| crystal | symmetry | case | lab value | functional | remark | result |
|---|---|---|---|---|---|---|
| Ir9CeLa2 | R3m, #160 | - | - | r2SCAN | - | ΔHf -0.62 eV per atom |
| Mg4Se3Te | Cm | - | - | PBEsol | - | G_Hill 14.15 GPa; E_VRH 38.39 GPa; Hill-averaged Poisson ratio 0.356; polycrystalline longitudinal elastic wave velocity vl 4.289 km/s; polycrystalline shear wave velocity 2.026 km/s |
| GaSbTe3 | R3m, #160 | two-dimensional crystal, layer count 3 | - | PBEsol+D3(BJ) | doubtful | electronic density of states near the Fermi level (within about 0.2 eV) 0.320 states/eV per atom |
| NbTa5 | P2/m, #10 | (100) surface plane, slab thickness = 5.7 Å | - | PBEsol | - | workfunction 3.75 eV |
| BaFe2HfO6 | R3 | Co substituting for Fe (6-fold site), 1 in 6 | - | RPBE | doubtful: it includes the strain energy of another functional's geometry | ΔE_sub 1.49 eV |
| LiCoAs | P4/nmm | (001) surface, 6.1 Å film | - | LDA | - | electronic density of states near the Fermi level (within about 0.2 eV) 0.881 states/eV per atom |
| beta-manganese monoboride | - | (001) surface plane, slab thickness = 8.1 Å | - | r2SCAN | - | electronic density of states near the Fermi level (within about 0.2 eV) 0.497 states/eV per atom; spin polarisation near the Fermi level -2.05 %; highest spin moment of any atom 3.153 Bohr magnetons |
| WIr3O8 | Immm | Ta substituting for Ir (site 1 of 2), 1 in 6 | - | PBE | - | electronic density of states near the Fermi level (within about 0.4 eV) 0.380 states/eV per atom |
| TeSe | P2, #3 | neutral Se-on-Te antisite defect (Se_Te) (next to 1 Se and 1 Te), selenium-rich, 24 atoms/cell | - | rVV10 | - | ΔEf 0.00 eV |
| gallium monosulfide (GaS) | R-3m, #166 | - | GaS (3-layer polytype, R-3m): band gap 2.55 eV (film, room-temperature photoluminescence) | vdW-DF | - | calculated energy gap 1.78 eV |
| Ga2Al2SbAs3 | Cmm2, #35 | - | - | GW (G0W0@PBE) | - | calculated energy gap 1.02 eV |
| MoWO6 | Pmn21, #31 | two-dimensional crystal, 1 layer thick | - | HSE06@PBE | - | calculated min. direct gap 3.849 eV |
| vanadium(IV) selenide (VSe2) | P-3m1, #164 | neutral vacant vanadium site (Va_V), periodic cell with 24 atoms | - | LDA | - | electronic density of states near the Fermi level (within about 0.4 eV) 0.681 states/eV per atom; total magnetization of the cell 0.003 Bohr magnetons; highest spin moment of any atom 0.002 Bohr magnetons |
| SnCu3 | P63/mmc, #194 | Pb incorporated on the Sn sublattice (Pb_Sn), 16.7% Pb substitution | - | WC | - | electronic density of states near the Fermi level (within about 0.4 eV) 0.262 states/eV per atom |
| B1 silver(I) chloride | - | - | a = 5.549 Å (chlorargyrite), density 5.56 g/cm³ (face centered cubic) | PBE | - | unit-cell edge length a 5.605 Å; density 5.405 g/cm3; mean NN distance 2.803 Å; mean bond length at the Cl site for 6-fold coordination 2.803 Å |
| GaAlIn2S6 | R3, #146 | neutral Al-on-In antisite defect (Al_In) (site 2 of 2), vs. pure elements, 30 atoms/cell | - | PBEsol | doubtful | ΔEf -1.24 eV |